Calculated properties

## Ti3O in R32
MACE-MPA-0 (machine-learned potential) results
volume: 14 A^3/atom
lab value: Ti3O (P-31c): volume = 13.72 Å³/atom (diffraction)

## columbium, -2% uniaxial strain along [001]
ADP (force field) results
volume: 18 A^3/atom
lab value: unstrained Nb (Im-3m): volume = 17.98 Å³/atom (diffraction)